DFT results

At the r2SCAN+D3(BJ) level, silicon monophosphide [C2/m, #12] (under uniaxial strain of +3% in the [010] direction) shows a calculated direct gap Eg,dir of 0.949 eV. Measurements on unstrained SiP (Cmc21) find a band gap of 1.71 eV.
At the DFT (PBEsol) level, AuMgPdZr [F-43m, #216] shows a calculated band gap of 0.00 eV.
At the r2SCAN+SOC level, silver tetrathioarsenate [I-42m, #121] (remark: doubtful: it includes the strain energy of another functional's geometry) shows an enthalpy of formation of -0.16 eV per atom.
At the DFT (PBEsol) level, ordered Zn0.25Hg0.75Te [Amm2, #38] (remark: without LO-TO splitting) shows a highest-frequency Γ mode without LO–TO splitting of 162 cm^-1.
At the DFT (PBEsol) level, ordered Sn0.75Ge0.25O2 [P-4m2, #115] (+1% biaxial strain parallel to (110)) shows a lowest optical phonon frequency at Γ (imaginary shown as negative) of 53.73 cm^-1, a one-third of the trace of the high-frequency dielectric tensor of 4.325 and a long-wavelength refractive index n∞ averaged over polarisation directions of 2.080.
At the SevenNet-0 (machine-learned potential) level, Br3CsIn [Imm2, #44] (remark: without LO-TO splitting) shows a highest-frequency Γ mode without LO–TO splitting of 221 cm^-1.
According to PBEsol+DMFT, Ba2NbO6Zr [Fm-3m, #225] (pressurized to 6 GPa) has a maximum dynamically screened moment of a d shell in the paramagnetic state of 0.251 μB, a highest instantaneous on-site magnetic moment of the d electrons of 1.456 μB and an effective mass enhancement of 1.247.
According to DFT (PBEsol), AuSbSr [P-6m2, #187] (under uniaxial strain of -0.8% in the [11-20] direction) has a lowest optical phonon frequency at Γ (imaginary shown as negative) of 27.49 cm^-1.